Calculated properties

Crystal & Space group & Method & Remark & Energy of formation [eV per atom] & experiment \\
\hline
HfWSSe3 & P3m1 & HSE06 & doubtful: it includes the strain energy of another functional's geometry & -0.96 & - \\
TiRuAl2 & Fm-3m, no. 225 & RPA@PBEsol & doubtful: it includes the strain energy of another functional's geometry & -0.45 & - \\
ordered Ga0.25Al0.75As & Pmm2, no. 25 & r2SCAN & - & -0.59 & - \\
HfNi & P4/nmm, no. 129 & RPA@r2SCAN & - & -0.27 & HfNi (Cmcm): formation enthalpy = -96.7 kJ/mol (by direct synthesis calorimetry) \\
Cd5S4Se & I-4 & LDA & - & -0.64 & - \\
HfTiSi & I4/mmm, no. 139 & optB88-vdW & - & -0.69 & - \\
Sc4AlC2Sb & P-6m2, no. 187 & r2SCAN+D3(BJ)-ATM+SOC & doubtful: it includes the strain energy of another functional's geometry & -0.75 & - \\
CaThI2Br4 & C2, no. 5 & PET-MAD-S 1.6+D3(BJ) (machine-learned potential) & - & -2.14 & - \\
Ba2RuH6 & Fm-3m, no. 225 & r2SCAN & - & -0.67 & - \\
Ti2Pt3Ga & P4/mmm, no. 123 & LDA & - & -0.81 & - \\
Zr2Ta3Al & Cmmm & r2SCAN+rVV10 & - & 0.01 & - \\
Rb4I3BrF4 & Amm2, no. 38 & AM05 & doubtful: it includes the strain energy of another functional's geometry & -1.79 & - \\